1. CoAgCu2 (P2/m): EAM (force field) lowest ω_opt(Γ) (< 0 if imaginary) 50.78 1/cm
2. yttrium scandium indium nitride YSc2In2N5 (R-3m, #166): GGA-PBEsol lowest ω_opt(Γ) (< 0 if imaginary) 80.36 1/cm
3. MgZnSe2 (R-3m): PET-OMat-S (machine-learned potential) lowest ω_opt(Γ) (< 0 if imaginary) 37.08 1/cm
4. CuPt-ordered In0.5Ga0.5As, +1.5% biaxial strain in the (0001) plane: PET-OMat-S (machine-learned potential) lowest ω_opt(Γ) (< 0 if imaginary) 43.60 1/cm
5. 3C-germanium carbide, +2.4% uniaxial strain along [111]: PET-OMAD-S (machine-learned potential) lowest ω_opt(Γ) (< 0 if imaginary) 625.3 1/cm
6. rutile hafnia (P42/mnm, #136): MACE-MPA-0 (machine-learned potential) lowest ω_opt(Γ) (< 0 if imaginary) 96.45 1/cm
7. germanium(II) chloride, isolated sheet: GGA-PBEsol lowest ω_opt(Γ) (< 0 if imaginary) 61.07 1/cm
8. H4NF (P63mc), +6.75% shear strain between [1-100] and [0001]: GGA-PBE lowest ω_opt(Γ) (< 0 if imaginary) 59.86 1/cm, relative permittivity ε_r (electronic contribution, averaged over directions) 1.781, directionally averaged long-wavelength refractive index 1.334 [observed: unstrained H4NF (solid, P63mc): refractive index 1.315 (at 589 nm)]
9. ScGa3N4 (Pm-3m): GGA-PBEsol lowest ω_opt(Γ) (< 0 if imaginary) 135.6 1/cm
10. Ba2HgGeO5 (Pmm2, #25): MACE-MPA-0 (machine-learned potential) lowest ω_opt(Γ) (< 0 if imaginary) -292.7 1/cm
11. lithium selenate (Cmcm, #63): MACE-MPA-0 (machine-learned potential) lowest ω_opt(Γ) (< 0 if imaginary) 84.53 1/cm
12. 1T-hafnium disulphide, -2% uniaxial strain along [1-100]: PBE+D3(BJ) lowest ω_opt(Γ) (< 0 if imaginary) 151.1 1/cm, relative permittivity ε_r (electronic contribution, averaged over directions) 9.338, directionally averaged long-wavelength refractive index 3.056 [observed: unstrained HfS2 (P-3m1): electronic permittivity 6.2 (in the basal plane), refractive index 2.49]
13. molybdenum rhenium sulfide MoReS4, isolated sheet, -0.8% biaxial strain in its plane: PET-OMAD-S (machine-learned potential) lowest ω_opt(Γ) (< 0 if imaginary) 105.3 1/cm
14. CdSnPBi (R3m): PET-OMAD-S (machine-learned potential) lowest ω_opt(Γ) (< 0 if imaginary) 36.16 1/cm
15. Heusler LiPd2Ge (Fm-3m, #225): r²SCAN lowest ω_opt(Γ) (< 0 if imaginary) 124.4 1/cm
16. lithium cadmium tin sulfide Li2CdSnS4 (I-42m, #121): PBEsol+D3 lowest ω_opt(Γ) (< 0 if imaginary) 69.23 1/cm